First-principles data

Within optB88-vdW, InYS3 (Pnma) (remark: doubtful: it includes the strain energy of another functional's geometry) is found to have a heat of formation of -1.5 eV/atom. MgTe (Fm-3m) (+3% biaxial strain in the (111) plane) was studied in M06-SX, where its computed Eg (direct) equals 2.720 eV. Measurements on unstrained MgTe (F-43m) find a band gap of 3.6 eV. Within SOGGA, NaCsO2Cl (Cm) is found to have a heat of formation of -1.2 eV/atom. Within PBEsol+SOC, SnAgSc (F-43m) is found to have an electronic density of states near the Fermi level (within about 0.2 eV) of 0.150 states/eV per atom. Within AM05, Ga2AgAu2Sc (P-3m1) is found to have an electronic density of states near the Fermi level (within about 0.2 eV) of 0.473 states/eV per atom. Ru3Al5 (I4mm) was studied in r²SCAN, where its electronic density of states near the Fermi level (within about 0.2 eV) equals 0.330 states/eV per atom. indium phosphide (InP) was studied in PET-OMAD-S (machine-learned potential), where its average κL at room temperature equals 61.88 W m⁻¹ K⁻¹ and its directionally averaged lattice thermal conductivity at room temperature without isotope scattering equals 62.52 W m⁻¹ K⁻¹. In experiments on it, the thermal conductivity is 68 W/(m K) (cubic, 300 K). TiZrMoIr (F-43m) (on the lattice of TiTaMoIr) was studied in GGA-PBEsol, where its electronic density of states near the Fermi level (within about 0.2 eV) equals 0.793 states/eV per atom, its average electron speed at the Fermi level equals 3.771 10⁵ m/s, its intraband plasma frequency ωp (isotropic average) equals 5.327 eV and its ρ0λ averaged over transport directions equals 7.597 10⁻¹⁶ Ω m². Within DFT-LDA, CuAu-ordered copper indium sulfide (P-4m2) (+3% biaxial strain in the (100) plane) is found to have a min. optical phonon freq. at Γ (imag. as negative) of 70.92 cm^-1. ScGaInAsS3 (Cm) was studied in r²SCAN+D3(BJ)-ATM (remark: doubtful), where its average electron effective mass equals 0.41 m₀. Within WC, ZrNbSi (Ima2) is found to have an electronic density of states near the Fermi level (within about 0.2 eV) of 0.602 states/eV per atom. Within r²SCAN+rVV10, Co3Pt (Pm-3m) is found to have a net spin moment of 1.6 μB/atom. Within GFN1-xTB (tight binding), ordered Si0.5Ge0.5 (P-3m1) (-0.75% biaxial strain in the (0001) plane) is found to have a strain energy of 1.441 meV/atom and an average of the two in-plane principal stresses (tension taken as positive) of -1.330 GPa. Within r²SCAN, CaMgIn (I4/mmm) is found to have a lattice parameter along the a axis of 4.533 angstrom, a c-axis length of 16.42 angstrom, a ρ_calc of 3.528 g/cm^3 and an average nearest-neighbor distance of 3.120 angstrom. Within SCAN+rVV10, SnHf2S4Se2 (P-3m1) (+3.6% shear strain between [0001] and [1-100]) is found to have a computed band gap of 0.7 eV. Within B3LYP, SnPb3MgS5 (R3m) is found to have a mean atomic volume of 26 Å^3/atom. ordered Sr0.75Ba0.25S (Pm-3m) was studied in r²SCAN (remark: without LO-TO splitting), where its highest-frequency Γ mode without LO–TO splitting equals 228 cm^-1. Within HSE, ordered Ti3In0.5Ga0.5N (Fm-3m) is found to have a heat of formation of -0.9 eV/atom. Within HSE, AlB2P2As (Imm2) (at 2.5 GPa) is found to have a d_max from B to its first coordination shell of 2.070 angstrom and a volume change of -1.857 %. Within MACE-MPA-0 (machine-learned potential), AuYC2 (Amm2) is found to have a mean atomic volume of 15 Å^3/atom. BeZn3S3Te (P3m1) was studied in PET-MAD-S 1.6 (machine-learned potential) (remark: without LO-TO splitting), where its highest-frequency Γ mode without LO–TO splitting equals 594 cm^-1. Within AM05, WBaSe4 (I41/amd) (-2% biaxial strain in the (001) plane) is found to have a computed band gap of 1.0 eV. Within TASK, Ga2BAlN3Sb (Pm) (on the lattice of Ga2BAlN3As) is found to have an electronic density of states near the Fermi level (within about 0.2 eV) of 0.035 states/eV per atom. Within GGA-PBEsol, CaO3 (Aea2) (+1% biaxial strain in the (001) plane) (remark: without LO-TO splitting) is found to have a highest-frequency Γ mode without LO–TO splitting of 926 cm^-1. Within GGA-PBEsol, PbGa2PdCa (I4mm) (remark: without LO-TO splitting) is found to have a highest-frequency Γ mode without LO–TO splitting of 191 cm^-1. Within r²SCAN+rVV10, ordered FrAuSe0.75S0.25 (Imm2) is found to have an average electron effective mass of 0.33 m₀. Within HSE, AlCdSbSe (R3m) (-3% biaxial strain in the (0001) plane) is found to have a mean atomic volume of 28 Å^3/atom. GaAl2BaSi (I4mm) was studied in GGA-PBEsol, where its elastic-constant Debye temperature TD equals 323.9 K. Ta2AlTiC4 (P2/m) was studied in r²SCAN+D3(BJ)+SOC, where its electronic density of states near the Fermi level (within about 0.2 eV) equals 0.191 states/eV per atom. Within GFN1-xTB (tight binding), Sn3Ge8Pb (P3m1) is found to have a min. optical phonon freq. at Γ (imag. as negative) of 22.71 cm^-1. PdHf (P4/nmm) was studied in GGA-PBEsol, where its electronic density of states near the Fermi level (within about 0.2 eV) equals 0.820 states/eV per atom. Within r²SCAN, AuAg3Nb (Cm) is found to have an electronic density of states near the Fermi level (within about 0.4 eV) of 0.739 states/eV per atom, a largest normal-mode wavenumber at the simulation cell's Brillouin-zone center of 181.1 cm^-1 and an E_mix (ref. NbAu4 and NbAg4, both I4/m) of -43.07 meV/atom.